{"formula": "monoclinic vaterite (CCaO3)", "sg": "C2/c", "xc": "HSE06", "calculated bandgap energy [eV]": 7.07}
{"formula": "O2RbY", "sg": "R-3m", "xc": "r²SCAN", "hydrogenic donor binding energy [meV]": 74.68, "effective Bohr radius of a hydrogenic donor [Å]": 7.1, "static permittivity ε_s in the screened Coulomb potential of a point charge": 13.8}
{"formula": "In5KMg3Te12", "sg": "P1", "xc": "r2SCAN+rVV10", "magnetic moment per atom [μB per atom]": 0.00}
{"formula": "Cl14Ni14RbSi14Y21", "sg": "P-3", "xc": "r2SCAN+rVV10", "atomic volume [Å^3/atom]": 23.4}
{"formula": "Co3In6Ni6Rb2Sn5", "sg": "R-3m", "xc": "r2SCAN+rVV10", "theoretical density [g cm⁻³]": 7.31, "signed distance to the hull of all other phases (positive above) [meV per atom]": 70, "cohesive energy (E_coh) [eV atom⁻¹]": 3.77, "density of states at the Fermi energy [per eV per atom]": 0.45}
{"formula": "IrMgRuTa", "sg": "F-43m", "case": "(210) slab", "xc": "r²SCAN", "workfunction [eV]": 4.05}
{"formula": "ordered Cd0.25Zn0.75Se", "sg": "P-43m", "xc": "r2SCAN+rVV10", "E_f [eV atom⁻¹]": -0.79}
{"formula": "Cu2HgSe2SnTe2", "sg": "C2", "xc": "r2SCAN+rVV10", "atomic volume [Å^3/atom]": 26.9}
{"formula": "Hf3TiSi4O16", "sg": "P-4m2", "xc": "r²SCAN", "bulk modulus K [GPa]": 235}
{"formula": "Au6Nb5Pd4", "sg": "P42/n", "case": "(210) slab", "xc": "r²SCAN", "surface energy γ [J/m^2]": 1.59}
{"formula": "cubic Heusler GaMnNi2", "xc": "PBEsol", "G-modulus [GPa]": 44, "Young's modulus E [GPa]": 122}
{"formula": "Ag7Ga7MnO8S8Zn", "sg": "P1", "xc": "HSE06", "calculated E_g^dir [eV]": 1.78}
{"formula": "Fe8RuSi8W7", "sg": "F-43m", "xc": "r²SCAN", "magnetic moment per atom [μB per atom]": 0.00}
{"formula": "Bi2S2Se", "sg": "R-3m", "xc": "HSE06 with spin-orbit coupling", "calculated bandgap energy [eV]": 0.61}
{"formula": "monoclinic Nd2O3", "xc": "r2SCAN+U", "bulk modulus K [GPa]": 132, "experiment": "Nd2O3 (P-3m1): bulk modulus 142 GPa (XRD under pressure)"}
{"formula": "K2O4Zr", "sg": "P-1", "case": "spin polarisation off", "xc": "r²SCAN", "E_f [eV atom⁻¹]": -2.33}
{"formula": "O12Tl3WY3", "sg": "R3", "xc": "HSE06", "calculated E_g^dir [eV]": 3.48}
{"formula": "Al5Au18Be10Cu2Ir10", "sg": "I4/m", "xc": "r²SCAN", "G-modulus [GPa]": 62, "Young's modulus E [GPa]": 167}
{"formula": "ordered Cd0.75Zn0.25P2", "sg": "P21", "xc": "HSE06", "calculated E_g^dir [eV]": 2.23}
{"formula": "Cl2NTi2 MXene", "xc": "r²SCAN", "G-modulus [GPa]": 26, "Young's modulus E [GPa]": 66}
{"formula": "BaLa2O4", "sg": "P3m1", "xc": "r2SCAN+rVV10", "magnetic moment per atom [μB per atom]": 0.00}
{"formula": "MgO4Sc2", "sg": "Fd-3m", "xc": "r²SCAN", "E_f [eV atom⁻¹]": -3.57}
{"formula": "B8Br3Ir6Pd2", "sg": "P-1", "xc": "r²SCAN", "G-modulus [GPa]": 22, "Young's modulus E [GPa]": 55}
{"formula": "Cr4O7Rb2", "sg": "P21/m", "xc": "r²SCAN", "remark": "the magnetic order is undecided", "maximum atomic magnetic moment μ_max [μ_B]": 2.42, "magnetisation μ_0M [T]": 0.00, "magnetic energy difference ΔE = E_other − E_FM (lowest-energy other order) [meV per magnetic atom]": -61}
{"formula": "PaO2(OH)·3H2O", "sg": "P-1", "xc": "r2SCAN+rVV10", "magnetic moment per atom [μB per atom]": 0.00}
{"formula": "O4SeSiY2", "sg": "Pbcm", "xc": "HSE06", "atomic volume [Å^3/atom]": 14.0}
{"formula": "BiLaO4", "sg": "P21/c", "xc": "the RPA on formation and cohesion (on r2SCAN's orbitals)", "formation energy in the random phase approximation [eV atom⁻¹]": -2.14}
{"formula": "Ca2Ta2O7", "sg": "Fd-3m", "xc": "HSEsol", "atomic volume [Å^3/atom]": 12.6, "experiment": "volume 12.67 Å³/atom (diffraction)"}
{"formula": "TlZr3N5", "sg": "Cmcm", "xc": "r²SCAN", "theoretical density [g cm⁻³]": 7.72, "cohesive energy (E_coh) [eV atom⁻¹]": 5.90}
{"formula": "ZnSc2Se4", "sg": "Fd-3m", "xc": "r2SCAN+rVV10", "magnetic moment per atom [μB per atom]": 0.00}
{"formula": "BaN6Ni30", "sg": "Cmmm", "xc": "r²SCAN", "remark": "the magnetic order is undecided", "maximum atomic magnetic moment μ_max [μ_B]": 0.84, "magnetisation μ_0M [T]": 0.32, "unsigned degree of spin polarisation at E_F [%]": 63, "magnetic energy difference ΔE = E_other − E_FM (lowest-energy other order) [meV per magnetic atom]": 0.0}
{"formula": "Tm3AlO6", "sg": "R-3", "xc": "r²SCAN", "atomic volume [Å^3/atom]": 12.4}